Simulation summary

We ran LDA on monoclinic GaAlO3 (space group No. 12) (strained +6.75% in shear between [001] and [010]) and found that its mean distance to the closest neighbouring atom is 1.832 Å, its shortest bond length from Al to its first coordination sphere is 1.839 Å and its maximum distance from Al to its first-shell neighbors is 2.052 Å.
We ran PBEsol on strontium gallium tantalate (space group No. 87) (-3% uniaxial deformation along [001]) and found that its softest optical mode frequency at q = 0 (negative if unstable) is -86.53 cm^-1, its orientationally averaged electronic relative permittivity ε_r,∞ is 4.541, its long-wavelength refractive index n_∞ averaged over polarisation directions is 2.131 and its refractive index difference n_e − n_o is 0.005.
When In5GaAs5Sb (space group No. 156) is calculated with PET-MAD-S 1.6 (machine-learned potential) (remark: without LO-TO splitting), the highest Γ-point phonon frequency is 246 cm^-1.
When Zr3Ge2SiN8 (space group No. 6) is calculated with AM05, the volume per atom is 14 Å^3/atom.
When tungsten triselenide (space group No. 61) is calculated with RPBE, the calculated band gap is 0.6 eV.
We ran PET-OMat-S+D3(BJ) (machine-learned potential) on Mo2S3Te (space group No. 156) (-0.75% uniaxial deformation along [0001]) (remark: without LO-TO splitting) and found that its highest Γ-point phonon frequency is 447 cm^-1.
We ran PET-MAD-S 1.6 (machine-learned potential) on chalcopyrite copper gallium diselenide (space group No. 122) and found that its volume per atom is 22 Å^3/atom. When it is measured, the volume is 21.76 Å³/atom (293 K, diffraction).
When titanium dioxide (space group No. 62) is calculated with PBE, the calculated band gap is 2.9 eV. Experimentally, TiO2 (anatase, I41/amd) has a band gap of 3.2 eV (bulk).
When nickel monosilicide (space group No. 59) (+3.6% [010] uniaxial strain, lateral dimensions fixed) is calculated with PBE, the mean distance to the closest neighbouring atom is 2.358 Å, the shortest bond length from Si to its first coordination sphere is 2.358 Å and the maximum distance from Si to its first-shell neighbors is 2.721 Å.
When Hf2TiVO8 (space group Cm) is calculated with PBEsol, the volume per atom is 13 Å^3/atom.
When cubic PbTiO3 (space group Pm-3m) is calculated with GLLB-SC, the calculated lowest direct bandgap is 3.070 eV.
We ran HSE06 on WVS3Se (space group P3m1) and found that its net magnetization is 0.2 μB/atom.
When Hf3SiO8 (space group No. 10) (at 8 GPa) is calculated with SevenNet-0 (machine-learned potential), the volume per atom is 11 Å^3/atom.
We ran PET-OMat-S+D3(BJ) (machine-learned potential) on 3R-tungsten disulfide (space group No. 160) (under biaxial strain of -1.5% in the (0001) plane) and found that its volume per atom is 17 Å^3/atom. As measured, unstrained WS2 (R3m) has a volume of 17.74 Å³/atom (diffraction).
We ran r2SCAN+rVV10 on Sb2RuCoO6 (space group P4mm) and found that its calculated band gap is 0.0 eV.
When BaFCl (space group No. 216) (at 4 GPa) is calculated with WC, the calculated lowest direct bandgap is 6.493 eV.